Hf₂ZrTi₃In₂ [Fmmm] | DFT-PBEsol | ΔHf: -0.18 eV atom⁻¹
Ti2CrCo [P4/mmm] | DFT-PBEsol | ΔHf: -0.24 eV atom⁻¹
chalcopyrite CdGeP₂ | MS-PBEl | ΔHf: -0.09 eV atom⁻¹ [experiment: formation enthalpy -97.2 kJ/mol]
Fe₆Al₂B [P6̄2m] | MS-B86bl (remark: doubtful: it includes the strain energy of another functional's geometry) | ΔHf: -0.19 eV atom⁻¹
Au₄In₃Sn₃ [P3m1] | rev-vdW-DF2 (remark: doubtful: it includes the strain energy of another functional's geometry) | ΔHf: -0.19 eV atom⁻¹
K₂Se₅ [C2/m] | LAK (remark: doubtful: it includes the strain energy of another functional's geometry) | ΔHf: -0.66 eV atom⁻¹
AgTlO₂ [R3̄m] | hybrid DFT (HSE06) | ΔHf: -0.40 eV atom⁻¹
Pt₂Pd₆AsP [Cm] | DFT-PBEsol | ΔHf: -0.33 eV atom⁻¹
PtPdTeSe3 [Pc] | rev-vdW-DF2 (remark: doubtful: it includes the strain energy of another functional's geometry) | ΔHf: -0.15 eV atom⁻¹
AmCl₃ [P6₃/m] | GAM (remark: doubtful: it includes the strain energy of another functional's geometry) | ΔHf: -1.66 eV atom⁻¹ [experiment: formation enthalpy -977.8 kJ/mol (298.15 K)]
Y₄Si₃GeO₁₄ [P2₁] | DFT-PBEsol | ΔHf: -3.15 eV atom⁻¹
LiCu₂Si [Fm3̄m] | MACE-MPA-0 (machine-learned potential) | ΔHf: -0.23 eV atom⁻¹
Ba₂MgGa₇ [P4̄m2] | PBEsol+D3(BJ) (remark: doubtful: it includes the strain energy of another functional's geometry) | ΔHf: -0.47 eV atom⁻¹
BaZrP₂ [R3̄m] | TM (remark: doubtful: it includes the strain energy of another functional's geometry) | ΔHf: -1.19 eV atom⁻¹
AgCuS₆ [C2/m], ultrathin sheet, 1-layer slab | PET-OMAD-S (machine-learned potential) (remark: doubtful: it includes the strain energy of another functional's geometry) | ΔHf: 0.01 eV atom⁻¹
Cu₂ZnGeS₂Se₂ [Pmn2₁] | WC | ΔHf: -0.35 eV atom⁻¹
MoCrAsP3 [Cm] | DFT (r2SCAN) | ΔHf: -0.32 eV atom⁻¹
Nb₂Co₃Sn [P6₃/mmc] | DFT (r2SCAN) | ΔHf: 0.02 eV atom⁻¹
BaCu₂Si [P6₃/mmc] | hybrid DFT (HSE06) (remark: doubtful: it includes the strain energy of another functional's geometry) | ΔHf: -0.27 eV atom⁻¹
Sn2SiSe4 [Cm] | AM05 (remark: doubtful: it includes the strain energy of another functional's geometry) | ΔHf: -0.38 eV atom⁻¹
Ba₄CuZn [P4/mmm] | PET-OMat-S (machine-learned potential) | ΔHf: -0.05 eV atom⁻¹
Rb₂TeO₂F₄ [I4/m] | DFT (r2SCAN) | ΔHf: -2.24 eV atom⁻¹
W₂STe₃ [P3̄m1] | vdW-DF2 | ΔHf: -0.10 eV atom⁻¹
A15 Mo₃Pt [Pm3̄n] | MACE-MPA-0 (machine-learned potential) | ΔHf: -0.13 eV atom⁻¹
Yb₂Ni₄AsP₃ [Amm2] | GAM | ΔHf: -0.64 eV atom⁻¹
CsCl-type CsH [Pm3̄m] | DFT (r2SCAN) | ΔHf: -0.25 eV atom⁻¹ [experiment: CsH (Fm-3m): formation enthalpy -54.2 kJ/mol (at 298 K, from a table of recommended values)]
Mn2AlGaGe2 [Imma] | hybrid DFT (HSE06) (remark: doubtful) | ΔHf: -0.07 eV atom⁻¹
RuCo₆ [R3̄m] | DFT (r2SCAN) (remark: doubtful) | ΔHf: 0.07 eV atom⁻¹
K₃ScH₂F₄ [C2/m] | DFT (LDA) (remark: doubtful: it includes the strain energy of another functional's geometry) | ΔHf: -2.59 eV atom⁻¹
Ba₂SiO₄ [P2₁/m] | hybrid DFT (HSE06) | ΔHf: -3.08 eV atom⁻¹ [experiment: Ba2SiO4 (Pnma): formation enthalpy -549.03 kcal/mol (298 K)]
BaTaSbO₆ [P312] | hybrid DFT (HSE06) | ΔHf: -2.53 eV atom⁻¹
In₂AsSb [I4̄2d] | DFT (r2SCAN) | ΔHf: -0.31 eV atom⁻¹